Computed values

Q: What does PBEsol give for CdZn2WAs4 in I-42m, no. 121?
A: The bulk elastic modulus is 66 GPa.

Task: estimate the PBEsol result for YPd5Sb in P4/mmm.
Answer: enthalpy of formation -0.69 eV atom⁻¹

Q: What does r2SCAN give for Cu2ZnSnS4 in I-42m (+3% uniaxial strain along [100])?
A: The cell length c is 10.74 Å, the mass density is 4.573 g/cm^3, the ⟨dNN⟩ is 2.325 Å, the minimum first-shell coordination distance d_min of Zn is 2.355 Å, the longest Zn–X distance (X = first-shell neighbor) is 2.355 Å and the mean transverse strain ε_trans is -1.143 %.
In experiments on unstrained Cu2ZnSnS4 (kesterite, I-42m), a = 5.427, c = 10.848 Å (powder, X-ray diffraction) and the density is 4.567 g/cm³ (powder, X-ray density, X-ray diffraction).

Task: estimate the MS1 result for K2NaNbSe4 in I-42m, no. 121.
Answer: hole effective mass mh* harmonically averaged over directions 0.984 m_0

Task: estimate the HSE06 result for Sn2AsS in R-3m, no. 166.
Answer: electronic DOS in a window of about ±0.2 eV centered on the Fermi energy 0.431 states/eV per atom

Q: What does SevenNet-l3i5+D3(BJ) (machine-learned potential) give for Al5PAsSb3 in Imm2?
A: The cell volume per atom is 25.9 Å3/atom.

Q: What does HSE06 give for MoRhCu2 in P4/mmm, no. 123 (remark: doubtful: it relaxed to a cell whose proportions differ from the given one's by over 8%)?
A: The electronic DOS in a window of about ±0.2 eV centered on the Fermi energy is 0.836 states/eV per atom, the mean carrier speed at the Fermi energy is 3.879 10⁵ m/s, the elastic stiffness c11 is 256.3 GPa, the elastic stiffness c12 is 246.3 GPa, the elastic stiffness c13 is 155.9 GPa and the elastic stiffness c33 is 194.6 GPa.

Q: What does SevenNet-0 (machine-learned potential) give for Hg3Zn2Se5 in R3m, no. 160?
A: The elastic stiffness c44 is 10.22 GPa, the ν (Hill average) is 0.372, the longitudinal sound velocity vl (polycrystalline) is 3.080 km/s, the vt (polycrystal) is 1.390 km/s and the elastic Debye temperature θD is 154.0 K.

Q: What does PBEsol give for V2MoAl in P4_2/mmc, no. 131?
A: The electronic DOS in a window of about ±0.2 eV centered on the Fermi energy is 1.320 states/eV per atom, the isotropic shear modulus μ (Hill approximation) is 60.38 GPa, the aggregate Young's modulus Y (VRH) is 164.2 GPa, the elastic stiffness c11 is 331.0 GPa, the elastic stiffness c12 is 119.9 GPa and the elastic stiffness c13 is 140.8 GPa.

Q: What does r2SCAN give for ScCu2Ga in P4/mmm?
A: The calculated band gap is 0.00 eV.

Q: What does HISS give for orthorhombic-I zirconium(IV) oxide in Pbca, no. 61?
A: The calculated band gap is 6.26 eV.
When ZrO2 (P21/c) is measured, the band gap is 5.5 eV.

Task: estimate the GAM result for Sn2Ge3C in Cm.
Answer: calculated band gap 0.00 eV